ZnIn2 in Fm-3m, In-site Hg, 1-in-16 replacement | LDA (remark: doubtful: it includes the strain energy of another functional's geometry) | substitution energy -0.07 eV
Ti2CuAl3 in P63/mmc | PBEsol (remark: without LO-TO splitting) | highest zone-center phonon frequency 529 cm-1
AgSi2P3 in Cm | SOGGA (remark: doubtful: the gap is so narrow that the bands may be crossed or inverted) | calculated band gap 0.02 eV
ordered InSe0.75S0.25, S-site Cl (site 2 of 2) in a sheet, 1-in-4 replacement | PBEsol | calculated widest gap near the Fermi level 1.492 eV | calculated gap between filled and empty levels 0.000 eV
Y3ScAl4 in P4/mmm, Sn substituting for Al (8-fold site), 1 in 16 | r2SCAN | lattice constant a 3.538 Å | lattice constant c 14.43 Å | mean distance from the doped site to its 8 nearest neighbours 3.169 Å | change in volume per atom 1.105 %
BaPt in P63/mmc | r2SCAN | lattice constant a 5.073 Å | lattice constant c 5.462 Å | density 9.068 g/cm³ | mean distance to the nearest neighbour 2.981 Å | shortest distance between two atoms 2.731 Å; vs observed: a = 5.057, c = 5.42 Å (293 K, diffraction)
O1-NiO2, Ni-site Ir, 1-in-9 replacement | vdW-DF-cx (remark: doubtful: it includes the strain energy of another functional's geometry) | substitution energy 0.71 eV
RhNi4Cu15 in P4/mmm, Ni-site Fe (site 2 of 2), 25% Fe doping | HSE06 | density of states within about 0.4 eV of the Fermi level 0.329 states/eV per atom | spin polarisation near the Fermi level -12.35 % | net spin moment of the cell 3.812 μB | largest spin moment on one atom 3.496 μB